DFT-r2SCAN run on orthorhombic Nb₁₁Ru in Immm (remark: without LO-TO splitting) finished: ω_max(Γ) = 238 cm^-1
DFT-PBEsol run on CdAl4As4S in R3m, -1% biaxial strain in the (10-10) plane (remark: without LO-TO splitting) finished: ω_max(Γ) = 454 cm^-1
DFT-r2SCAN run on tetragonal lanthanum vanadate in P4/nbm, at 3 GPa (remark: without LO-TO splitting) finished: ω_max(Γ) = 832 cm^-1 [experiment: LaVO4 (monoclinic monazite, P21/c) at ambient pressure: highest zone-centre phonon = 874.1 cm⁻¹ (powder, 300 K, Raman spectroscopy)]
DFT-r2SCAN run on hexagonal CuLaO₂ in P6₃/mmc, +1% biaxial strain in the (0001) plane (remark: without LO-TO splitting) finished: ω_max(Γ) = 714 cm^-1 [experiment: unstrained CuLaO2 (3-layer polytype, R-3m): highest zone-centre phonon = 652 cm⁻¹ (powder, Raman)]
MACE-MPA-0 (machine-learned potential) run on LaCeIr2Ga6 in Amm2, +1% biaxial strain in the (001) plane (remark: without LO-TO splitting) finished: ω_max(Γ) = 240 cm^-1
DFT-HSE06 run on monoclinic B₂FeO₄ in C2/c (remark: not the ground state; doubtful: the run may have ended in a false, metastable or unconverged electronic or spin state; without LO-TO splitting) finished: ω_max(Γ) = 1134 cm^-1
BEEF-vdW run on tetragonal molybdenum phosphide in I4₁md (remark: without LO-TO splitting) finished: ω_max(Γ) = 426 cm^-1 [experiment: MoP (P-6m2): highest zone-centre phonon = 409 cm⁻¹ (single crystal, Raman at room temperature)]
DFT-r2SCAN run on tetragonal Au₃Li in P4/mmm, on the lattice of Au3Zn (remark: without LO-TO splitting) finished: ω_max(Γ) = 366 cm^-1
DFT-PBEsol run on monoclinic Al₂InN₆Y₃ in C2/m, on the lattice of Y3Sc2InN6 (remark: without LO-TO splitting) finished: ω_max(Γ) = 637 cm^-1
rVV10 run on triclinic Br₂Cl₆I₃Sb in P1̄, at 6 GPa (remark: without LO-TO splitting) finished: ω_max(Γ) = 346 cm^-1
DFT-PBEsol run on rhombohedral AgCNS in R3m, +1.5% uniaxial strain along [1-100] (remark: without LO-TO splitting) finished: ω_max(Γ) = 2164 cm^-1 [experiment: unstrained AgCNS (C2/c): highest zone-centre phonon = 2150 cm⁻¹ (powder, Raman)]
DFT-PBEsol run on orthorhombic Pt₂Ta in Cmcm, +4.5% shear strain between [001] and [100] (remark: without LO-TO splitting) finished: ω_max(Γ) = 181 cm^-1